DFT results

B2 CoHf (#221) / SevenNet-0 (machine-learned potential) / volume per atom 15.7 Å^3/atom [expt.: volume = 15.84 Å³/atom (diffraction)]
AlCuAsI, two-dimensional crystal, biaxial strain ε_∥ = +4.8% / PBE+D3(BJ) (remark: doubtful) / E_strained − E_unstrained 14.13 meV atom⁻¹